Q: What does vdW-DF-cx give for tetragonal InAs (P4/nmm) (remark: without LO-TO splitting)?
A: The highest zone-center phonon is 176 cm-1.
Experiment gives InAs (zincblende, F-43m) a highest zone-centre phonon of 217.4 cm⁻¹ (300 K, polarized micro-Raman).

Task: estimate the PET-MAD-S 1.6 (machine-learned potential) result for KAgAsCl6 (C2) (remark: without LO-TO splitting).
Answer: highest zone-center phonon 279 cm-1

Task: estimate the PBEsol result for Ti2MoZr6N3 (C2/m) (-2% uniaxial strain along [010]) (remark: without LO-TO splitting).
Answer: highest zone-center phonon 689 cm-1

Q: What does PET-OMat-S (machine-learned potential) give for rhombohedral NiRhAl2 (R3m) (on the lattice of NiAgAl2) (remark: without LO-TO splitting)?
A: The highest zone-center phonon is 290 cm-1.